First-principles data

When rutile SnO2 in P42/mnm (-1.5% biaxial strain in the (001) plane) is calculated with DFT-PBEsol, the harmonic average of the effective mass of holes over crystal directions is 1.367 mₑ, the E_strained − E_unstrained is 5.412 meV/atom and the ⟨σ_∥⟩ (tension positive) is -4.487 GPa.
We ran revPBE on rock-salt LuS in Fm-3m and found that its average DOS within approximately ±0.2 eV of the Fermi level is 0.399 states/eV per atom and its average Fermi velocity is 9.728 10⁵ m/s.
We ran DFT-PBEsol on L12 TiPd₃ and found that its crystallographic density D_x is 10.55 g/cm^3, its average nearest-neighbor distance ⟨d_NN⟩ is 2.734 Å, its a is 3.866 Å and its average of the 12 shortest interatomic distances from the Pd site is 2.734 Å. Experiment gives it a = 3.82 Å (diffraction).
We ran DFT-PBEsol on hexagonal InGaO3 in P63/mmc (+1.6% uniaxial strain along [0001]) and found that its a is 3.313 Å, its c-axis length is 12.26 Å, its crystallographic density D_x is 6.628 g/cm^3, its average nearest-neighbor distance ⟨d_NN⟩ is 1.999 Å, its shortest bond length from Ga to its first coordination sphere is 1.913 Å and its longest center-to-vertex distance in the Ga coordination polyhedron is 1.986 Å. In the lab, unstrained InGaO3 (P63/mmc) shows a = 3.31, c = 12.039 Å (diffraction).
When TiSiRu₂ in P4/mmm, tetragonal is calculated with DFT-PBE, the average DOS within approximately ±0.4 eV of the Fermi level is 0.117 states/eV per atom and the TiRu–SiRu mixing energy (Pm-3m endmembers as reference) is -117.6 meV/atom.
When iridium (+1.8% shear deformation between [001] and [110]) is calculated with WC, the average DOS within approximately ±0.2 eV of the Fermi level is 0.896 states/eV per atom, the average Fermi velocity is 7.982 10⁵ m/s, the Drude ħω_p (rms average over x, y and z) is 10.78 eV and the ρ × λ (directional average) is 3.654 10⁻¹⁶ Ω m². As measured, Ir (Fm-3m) has a product of resistivity and mean free path of 3.8 10⁻¹⁶ Ω m² (film, 295 K, by Fuchs' model, Fuchs-Sondheimer fit of resistivity against thickness).
When NaPCO in R3m, rhombohedral is calculated with DFT (LDA), the formation energy per atom is -0.49 eV per atom.
When indium monotelluride in Fm-3m, cubic (P = 4 GPa) is calculated with PW91, the average DOS within approximately ±0.2 eV of the Fermi level is 0.442 states/eV per atom and the average Fermi velocity is 10.38 10⁵ m/s.
We ran DFT-PBE on Ni₃RhAl₄ in Im-3m, cubic and found that its average DOS within approximately ±0.4 eV of the Fermi level is 0.518 states/eV per atom, its highest zone-center phonon frequency of the computed cell is 361.4 1/cm and its NiAl–RhAl mixing energy (Pm-3m endmembers as reference) is 33.62 meV/atom.
When NiSi2 in Fm-3m (at 4 GPa) is calculated with DFT-PBE (remark: without LO-TO splitting), the ω_max(Γ) is 333 1/cm.
When MoAg₂ in Immm, orthorhombic is calculated with EAM (force field), the bulk modulus K is 119 GPa.
We ran SevenNet-l3i5 (machine-learned potential) on NaInF₂ in R-3m, rhombohedral and found that its formation energy per atom is -2.16 eV per atom.